Computed values

Experimentally, ZnO (P63mc) at ambient pressure has a volume of 11.90 Å³/atom (298 K, diffraction). PET-OMAD-S (machine-learned potential) predicts that ZnO [F-43m] (at 3 GPa) has an atomic volume of 11.6 Å^3/atom.

GGA-PBE gives SnGeO4 [Cmmm] an atomic volume of 11.4 Å^3/atom.